Computed values

LiInGeO₄ (Imma, no. 74) was studied in r2SCAN, where its calculated VBM–CBM gap equals 3.06 eV.
HfClF₃ (P2₁/c, no. 14) was studied in r2SCAN+rVV10, where its volumetric mass density equals 4.64 g/cm^3, its decomposition energy ΔE_d (compound minus competing phases) equals 130 meV per atom and its E_coh equals 5.63 eV/atom.
Within r2SCAN, W₂Co₅Al₃ (R3̄m, no. 166) is found to have a max. atomic moment of 1.33 μB, a μ_0M of 0.56 T, a modulus of the electron spin polarization P(E_F) of 100 % and a magnetic energy difference ΔE = E_other − E_FM (lowest-energy other order) of 43 meV per magnetic atom.
KCuMn₂F₆ (R32, no. 155) was studied in r2SCAN, where its max. atomic moment equals 4.17 μB, its μ_0M equals 0.00 T and its magnetic energy difference ΔE = E_other − E_FM (lowest-energy other order) equals -41 meV per magnetic atom.
Within PBE, BaCuGe (P6₃/mmc, no. 194) is found to have a volumetric mass density of 5.73 g/cm^3, an E_coh of 3.41 eV/atom and a density of states at the Fermi energy of 0.78 per eV per atom.
Within r2SCAN+U, CoZrF₆ (Amm2, no. 38) is found to have an average volume per atom of 16.5 A^3/atom. As measured, CoZrF6 (R-3) has a volume of 15.07 Å³/atom (diffraction).
RhVO₄ (Cmcm, no. 63) was studied in r2SCAN+U, where its formation energy equals -1.78 eV/atom.
Cu5ScS4 (P2/m) was studied in HSE06, where its calculated VBM–CBM gap equals 1.75 eV.
K3GaAs2 (Ibam) was studied in HSEsol, where its magnetic moment equals 0.00 μ_B/atom.
Lu₄Ru₇Ge₆ (Im3̄m, no. 229) was studied in r2SCAN, where its volumetric mass density equals 10.95 g/cm^3, its decomposition energy ΔE_d (compound minus competing phases) equals 3 meV per atom, its E_coh equals 5.63 eV/atom and its density of states at the Fermi energy equals 0.67 per eV per atom.
Be₄OF₆ (C2, no. 5) was studied in r2SCAN, where its r2SCAN-calculated ε_inf equals 1.99.
Cs₃TlPb₄ (Cmcm, no. 63) was studied in DD-r2SCANH with spin-orbit coupling, where its E_g^dir − E_g (DD-r2SCANH) equals 0.07 eV.
Pt5Si2 (I4/mmm) was studied in r2SCAN, where its average volume per atom equals 15.8 A^3/atom.
YFeNi4 (P-6m2) was studied in r2SCAN, where its magnetic moment equals 0.74 μ_B/atom. As measured, YFeNi4 (alloy, P6/mmm) has a saturation moment per atom of 0.6667 μB (4 K, magnetometry up to 21 kOe).
Within r2SCAN, Cs₄BeSeF₄ (P3m1, no. 156) is found to have a volumetric mass density of 4.28 g/cm^3, a decomposition energy ΔE_d (compound minus competing phases) of 41 meV per atom and an E_coh of 3.92 eV/atom.
Within r2SCAN+rVV10, LiCuCr₂Se₄ (R3m, no. 160) is found to have an average volume per atom of 18.6 A^3/atom.